Calculated properties

HSE06 predicts that monoclinic HfMo<sub>2</sub>O<sub>8</sub> in C2/c, #15 ((001) in-plane biaxial strain of -2%) has a cell volume per atom of 12.7 A^3/atom. PET-OMat-S (machine-learned potential) gives Cs5K3S2Se2 in Cm (+2.4% uniaxial strain along [100]) a cell volume per atom of 44.9 A^3/atom. vdW-DF3-opt2 gives NiPtRu<sub>2</sub> in Cmmm, #65 a cell volume per atom of 13.4 A^3/atom. PBEsol gives BaCu<sub>2</sub>HfS<sub>4</sub> in I222, #23 a cell volume per atom of 22.7 A^3/atom. optB86b-vdW predicts that thortveitite-type O<sub>7</sub>Sc<sub>2</sub>Si<sub>2</sub> (uniaxially strained by +1% along [001]) has a cell volume per atom of 11.7 A^3/atom. When unstrained O7Sc2Si2 (C2/m) is measured, the volume is 11.47 Å³/atom (diffraction). PET-OMAD-S (machine-learned potential) predicts that TiPtAl2 in P4/mmm has a cell volume per atom of 14.8 A^3/atom. HSE06 predicts that ordered Hg<sub>0.5</sub>Zn<sub>0.5</sub>Se in P3m1, #156 has a cell volume per atom of 26.3 A^3/atom. HSE06 gives BrCl<sub>5</sub>Cs<sub>2</sub>Ge in I4mm, #107 (uniaxially strained by -0.8% along [110]) a cell volume per atom of 33.0 A^3/atom. HSE06 predicts that Al<sub>2</sub>InP<sub>3</sub> in P6<sub>3</sub>22, #182 ((10-10) in-plane biaxial strain of -2.4%) has a cell volume per atom of 17.2 A^3/atom. PBEsol gives IrMo<sub>5</sub> in Cmmm, #65 a cell volume per atom of 15.2 A^3/atom. HISS predicts that CuGaZr<sub>4</sub> in I422, #97 has a cell volume per atom of 19.8 A^3/atom. B1WC predicts that BeFH in I2<sub>1</sub>2<sub>1</sub>2<sub>1</sub>, #24 has a cell volume per atom of 10.6 A^3/atom. HSE06 gives Rb2ZrF6 in Fm-3m a cell volume per atom of 20.2 A^3/atom. Measurements on Rb2ZrF6 (P-3m1) find a volume of 17.60 Å³/atom (diffraction). vdW-DF predicts that PtCu2Al in P4/mmm has a cell volume per atom of 14.1 A^3/atom. r2SCAN gives BaCaSr<sub>2</sub>Te<sub>4</sub> in P2/m, #10 ((100) in-plane biaxial strain of -0.5%) a cell volume per atom of 37.8 A^3/atom. LDA predicts that ordered Sn<sub>0.25</sub>Si<sub>0.25</sub>Ge<sub>0.5</sub> in Pmm2, #25 (at 1.5 GPa) has a cell volume per atom of 23.7 A^3/atom. PBEsol predicts that Ca<sub>2</sub>CoO<sub>3</sub> in Immm, #71 has a cell volume per atom of 11.8 A^3/atom. Measurements on Ca2CoO3 (Cm) find a volume of 19.71 Å³/atom (diffraction). GFN1-xTB (tight binding) gives Al<sub>3</sub>In<sub>2</sub>P<sub>4</sub>Sb in R3m, #160 ((11-20) in-plane biaxial strain of +1%) a cell volume per atom of 23.9 A^3/atom. LDA predicts that CCdN<sub>2</sub> in R-3m, #166 has a cell volume per atom of 12.7 A^3/atom. As measured, it has a volume of 13.10 Å³/atom (diffraction). r2SCAN gives AlCu<sub>2</sub>InO<sub>16</sub>W<sub>4</sub> in C2, #5 a cell volume per atom of 11.1 A^3/atom. vdW-DF3-opt1 predicts that Si<sub>2</sub>W in Fmmm, #69 has a cell volume per atom of 13.6 A^3/atom. When Si2W (I4/mmm) is measured, the volume is 13.48 Å³/atom (diffraction). rVV10 predicts that S<sub>2</sub>Sb<sub>3</sub> in I4/mmm, #139 has a cell volume per atom of 26.0 A^3/atom. HSE06 gives Al<sub>3</sub>MnRh<sub>2</sub> in P4/mmm, #123 ((001) in-plane biaxial strain of +0.75%) a cell volume per atom of 13.8 A^3/atom. rev-vdW-DF2 gives GaS in R-3m, #166 a cell volume per atom of 21.9 A^3/atom. In the lab, GaS (P63/mmc) shows a volume of 21.57 Å³/atom (diffraction).